How well do first-principles methods describe C3H6N10O2 (Pc)?

Volume
- calculated, r²SCAN+rVV10: 9.85 Å³/atom
- lab: 10.40 Å³/atom (153 K, diffraction)